Simulation summary

Formula  Space group  Case  expt.  Method  Result
Mg2Cu intermetallic  P6222  -  Mg2Cu (Fddd): volume 18.22 Å³/atom (diffraction)  r²SCAN  cell volume per atom 17.7 Å3/atom
ZrTiO4  P21  +3% uniaxial strain along [010], other dimensions held  -  LDA  average nearest-neighbour interatomic distance 1.992 angstrom; shortest Zr–neighbor distance in the first coordination shell 2.041 angstrom; longest Zr bond length in the first coordination shell 2.223 angstrom
In3GaN4  Pm  -  -  LDA  cell volume per atom 14.2 Å3/atom
tantalum iridium silicide (TaIrSi)  Pnma  -  -  optB88-vdW  enthalpy of formation -0.73 eV atom⁻¹